Task: estimate the PBEsol+DMFT result for 1T-NbSe2 (P-3m1) (-0.75% uniaxial strain along [1-100]).
Answer: largest persistent d-electron local moment in the paramagnet 0.178 μ_B, maximum instantaneous local moment of a d shell 1.714 μ_B and quasi-particle mass in units of the bare band mass 1.133

Q: What does PET-MAD-S 1.6 (machine-learned potential) give for BaZnBO3F (P-6) (+2% biaxial strain in the (11-20) plane)?
A: The cell volume per atom is 13.9 A^3/atom.
In the lab, unstrained BaZnBO3F (P-6) shows a volume of 13.59 Å³/atom (diffraction).

Task: estimate the WC result for Rb2CdF4 (I4/mmm).
Answer: lowest zone-center optical phonon frequency (negative if imaginary) 44.85 cm^-1

Q: What does r2SCAN+SOC give for Ti3Ge (Pm-3m)?
A: The enthalpy of formation is -0.43 eV atom⁻¹.

Task: estimate the vdW-DF-C09 result for rutile GeO2 (remark: without LO-TO splitting).
Answer: top zone-centre optical mode 810 cm^-1
In experiments on GeO2 (P42/mnm), the highest zone-centre phonon is 870 cm⁻¹ (rutile, single crystal, nonpolarized backscattering Raman).

Task: estimate the DFT (r2SCAN) result for Hf2Si3C4Ge (R3m) (at 6 GPa) (remark: without LO-TO splitting).
Answer: top zone-centre optical mode 849 cm^-1

Q: What does DFT (PBEsol) give for BeOsGe (I4mm)?
A: The directionally averaged long-wavelength refractive index is 4.248.

Task: estimate the AM05 result for VAgSi2 (P4/mmm).
Answer: near-Fermi-level density of states (DOS, window half-width ≈ 0.2 eV) 0.539 states/eV per atom

Task: estimate the PET-OMat-S (machine-learned potential) result for TaNb3W2Zn2 (I4mm).
Answer: enthalpy of formation 0.00 eV atom⁻¹

Q: What does PET-OMat-S (machine-learned potential) give for Cs2LiIrBr6 (P-3m1)?
A: The single-crystal elastic constant C44 is 1.23 GPa and the Poisson's ratio νH in the Hill approximation is 0.288.

Q: What does WC give for Mg2SeTe (P4/mmm)?
A: The computed bandgap energy is 0.74 eV.

Task: estimate the HSE06+BSE result for MgZnO2 (I4_1/amd) (at 7.5 GPa).
Answer: refractive index n at 589 nm with electron-hole interaction 1.950